Calculated properties

| crystal | symmetry | system | functional | remark | result | measured |
|---|---|---|---|---|---|---|
| ordered In₀.₇₅Al₀.₂₅As₀.₂₅Sb₀.₇₅ | #8 | - | r2SCAN | - | mean nearest-neighbour (NN) distance of indium for a coordination number of 4 2.782 Å | - |
| Ge₆SSeTe₄ | #156 | -3% biaxial strain in the (0001) plane, other dimensions held | LC-ωPBE | doubtful: the k-points may have missed a band edge, or a crossing of bands | theoretical lowest direct bandgap 3.918 eV | - |
| Lu₂O₇Si₂ | #227 | - | HSE06 | - | volume per atom 9.8 A^3/atom | Lu2O7Si2 (C2/m): volume = 12.51 Å³/atom (293 K, diffraction) |
| HgZn4S5 | I-4 | -0.8% biaxial strain in the (001) plane | r2SCAN | - | total energy per atom referenced to zero strain 0.689 meV per atom; mean biaxial stress (tension positive) -0.674 GPa | - |
| ordered Mo₁.₅W₁.₅Pt | #155 | - | PBEsol | without LO-TO splitting | maximum zone-center phonon frequency (no LO-TO splitting) 266 cm⁻¹ | - |
| ordered Mg₀.₅Zn₀.₅Sc | #225 | - | BLYP | - | incompressibility 55 GPa | - |
| K2NiF4-type Ba₂O₄Zr | - | -1.5% biaxial strain in the (001) plane | r2SCAN | without LO-TO splitting | maximum zone-center phonon frequency (no LO-TO splitting) 560 cm⁻¹ | - |
| ordered AlTe₀.₂₅Se₀.₇₅At | #1 | - | HSE06+D3(BJ) | - | energy of mixing ΔE_mix (reference states: AlSeAt and AlTeAt, both in space group C2/m) 6.041 meV per atom | - |
| HfPdCuGe2 | I-4m2 | - | HSE03 | - | theoretical bandgap energy 0.00 eV | - |
| VTe2 | R3m | - | mBEEF | - | net magnetization 0.33 μ_B/atom | - |
| ordered PbS₀.₂₅Se₀.₂₅Te₀.₅ | #6 | - | LDA | without LO-TO splitting | maximum zone-center phonon frequency (no LO-TO splitting) 191 cm⁻¹ | - |
| Cs₂H₉Mg₃Rb | #166 | -3% uniaxial strain along [11-20], other dimensions held | PBEsol | - | lowest q = 0 optical phonon frequency ν_opt (minus sign if imaginary) 58.54 cm⁻¹ | - |
| AgCaIn | #139 | - | PBEsol | - | elastic stiffness c33 86.48 GPa; elastic stiffness c44 17.63 GPa; orientationally averaged unscreened plasma frequency 4.501 eV; basal-plane Drude plasma energy ħω_p 5.344 eV; ωp ∥ c 1.917 eV; product of resistivity and electron mean free path, averaged over directions 17.54 10⁻¹⁶ Ω m² | - |
| CaLu₂O₄ | #63 | - | HSE06 | - | theoretical lowest direct bandgap 4.965 eV | - |
| Cs2PoI6 | I4/m | +3% biaxial strain in the (001) plane | r2SCAN | - | one-third of the trace of the high-frequency dielectric tensor 4.346; isotropically averaged refractive index n(λ → ∞) 2.085; Δn (ne − no) 0.014 | - |
| Ba₂O₆PbPt₂Sr | #8 | -0.8% biaxial strain in the (010) plane | HSE06 | - | total energy per atom referenced to zero strain 1.229 meV per atom; mean biaxial stress (tension positive) -1.548 GPa | - |